Simulation summary

With HSE06, we obtain for the Ga_Si defect in Ti2CSi MAX phase (25% Ga doping) a DOS within ~0.4 eV of EF of 0.289 states/eV per atom.
Calculations on the (100) surface of Sc4SiTe3 in I4/mmm (14.2 Å film) with GAM yield a work function φ of 3.4 eV.
Calculations on Ba3AlSb2SO8 in Cm (middle pair) with r²SCAN yield a shortest S–S distance of 3.768 angstrom.
Calculations on InAl5N5As in P3m1 with PBEsol yield a length of lattice vector a of 3.271 angstrom and a c lattice constant of 16.57 angstrom.
With MACE-MPA-0 (machine-learned potential), we obtain for the I_Br defect in NaBrF2 in P63/mmc (1/8 substitution) an energy of substitution of -0.3 eV.
With PBEsol, we obtain for InGa4AsSb4 in R3m a DOS within ~0.4 eV of EF of 0.062 states/eV per atom.
With DD-RSH-CAM, we obtain for BaLaCuS2Se in Cmcm a calculated width of the largest electronic gap close to EF of 2.792 eV and a calculated gap between the highest occupied and lowest unoccupied levels of 2.792 eV.
With HSE06, we obtain for a (100) film of BaSr8Ca4 (about 7 Å thick (on the ordered crystal's own axes), with Eu for the outermost Ca) a work function φ of 2.6 eV.
Calculations on the (100) NbVB surface in I4/mmm (d_slab = 6.6 Å) with optB88-vdW yield a work function φ of 3.6 eV.
Calculations on the (110) surface of Ir3Rh2 in I4/mmm (7.6 Å film) with HSE12s yield a calculated bandgap of 0.0 eV.
Calculations on Cs2LiCrBr6 in P-3m1 with PBEsol yield an average volume per atom of 30 Å³/atom.
Calculations on HfPdCu in P4/mmm with MACE-MPA-0 (machine-learned potential) yield a c44 of 65.22 GPa and a νH of 0.315.
Calculations on the (100) TiCo surface in Pnma (d_slab = 13.0 Å) with TASK yield a work function φ of 2.8 eV.
With HSEsol, we obtain for the (11-20) surface of KTlI2 in R-3m (4.9 Å film) a CBM depth below vacuum of 1.8 eV.
Calculations on the Ga_Zr^{0} defect in Zr4ZnGa in I422 (24-atom simulation cell) with PBEsol yield a DOS within ~0.4 eV of EF of 0.965 states/eV per atom.
Calculations on Pd substituting for Ca in cubic CaSiO3 perovskite in Pm-3m (1 in 8) with HSE06 (remark: doubtful: the cell's symmetry or starting geometry may have kept it from a lower structure) yield a calculated width of the largest electronic gap close to EF of 3.868 eV and a calculated gap between the highest occupied and lowest unoccupied levels of 1.585 eV.
Calculations on LuTeH in P-6m2 with vdW-DF-cx yield a GH of 58.21 GPa, an E_VRH of 138.1 GPa, a c11 of 145.1 GPa, a c12 of 38.73 GPa, a c13 of 35.81 GPa and a c33 of 148.2 GPa.
Calculations on Mg2SnSiAs4 in I-4 with LDA yield a calculated bandgap of 0.9 eV.
With optPBE-vdW, we obtain for YClBr2 in C2/m (remark: doubtful: it includes the strain energy of another functional's geometry) a heat of formation of -2.3 eV per atom.
Measurements on W2B (I4/mcm) find a formation enthalpy of -87 kJ/mol (single crystal). Calculations on W2B in I4/mcm with r²SCAN yield a heat of formation of -0.3 eV per atom.
With PBEsol, we obtain for Ba2Sr4TiO8 in I4/mmm an electron effective mass of 0.56 m_e.
As measured, CaMoO4 (I41/a) has a band gap of 4.76 eV (single crystal, optical absorption edge). With HSE06, we obtain for scheelite-type CaMoO4 in I41/a a calculated minimum direct energy gap of 5.066 eV.
Calculations on V5P3 in P63/mcm with HSE06 yield a DOS within ~0.4 eV of EF of 0.557 states/eV per atom.
With r²SCAN, we obtain for CaB2S4 in Cccm a calculated width of the largest electronic gap close to EF of 2.517 eV and a calculated gap between the highest occupied and lowest unoccupied levels of 2.517 eV.